DFT results

As measured, unstrained MnS (F-43m) has a volume of 21.95 Å³/atom (diffraction). tetragonal MnS in I-4m2, no. 119 (-2% biaxial strain in the (001) plane) was studied in DFT-PBE, where its atomic volume equals 20.4 Å³ per atom.

BaSrTi2O6 in P4/mmm (P4/mmm order with 33% unlike pairs) was studied in PET-OMat-S+D3(BJ) (machine-learned potential), where its atomic volume equals 12.4 Å³ per atom.

Within DFT-PBE, hexagonal AuCNS in P63mc, no. 186 is found to have an atomic volume of 22.1 Å³ per atom.

Within PET-OMat-S (machine-learned potential), cubic Cs4S4Sn in P-43m, no. 215 (+1.2% biaxial strain in the (001) plane) is found to have an atomic volume of 40.9 Å³ per atom.

Within MACE-MPA-0 (machine-learned potential), tetragonal ordered Mg0.2Cd0.8O in I-4, no. 82 is found to have an atomic volume of 15.9 Å³ per atom.

tetragonal CaK5P3Sr in I-4m2, no. 119 was studied in DFT-PBE, where its atomic volume equals 33.2 Å³ per atom.

Measurements on F2Mg (P42/mnm) find a volume of 10.88 Å³/atom (diffraction). rutile F2Mg in P42/mnm, no. 136 was studied in PET-MAD-S 1.6 (machine-learned potential), where its atomic volume equals 10.8 Å³ per atom.

Within AM05, tetragonal ordered Hf0.5Ti0.5O2 in P-4m2, no. 115 is found to have an atomic volume of 10.4 Å³ per atom.

orthorhombic C2NbSi2Ti3 in Pmm2, no. 25 (+0.5% biaxial strain in the (010) plane) was studied in optB88-vdW, where its atomic volume equals 14.2 Å³ per atom.

Within MACE-MPA-0 (machine-learned potential), Ni2Au2CdGe in P-6m2 is found to have an atomic volume of 15.7 Å³ per atom.

Within MACE-MPA-0 (machine-learned potential), wurtzite BeSe (+1.5% biaxial strain in the (0001) plane) is found to have an atomic volume of 18.3 Å³ per atom.

tetragonal Ba2O6SnTi in P4/mmm, no. 123 (-2.4% uniaxial strain along [001]) was studied in DFT-PBE, where its atomic volume equals 13.6 Å³ per atom.

Experiment gives unstrained TiAu2 (I4/mmm) a volume of 16.74 Å³/atom (diffraction). TiAu2 in I4/mmm (+1.6% biaxial strain in the (001) plane) was studied in DFT-r2SCAN, where its atomic volume equals 17.2 Å³ per atom.

Within DFT (LDA), GeBi2Sb2Se7 in P-3m1 is found to have an atomic volume of 25.2 Å³ per atom.

cubic CdLi in Pm-3m, no. 221 was studied in DFT-r2SCAN, where its atomic volume equals 17.8 Å³ per atom.

Within DFT-r2SCAN, monoclinic Si2Sn in C2/m, no. 12 is found to have an atomic volume of 24.2 Å³ per atom.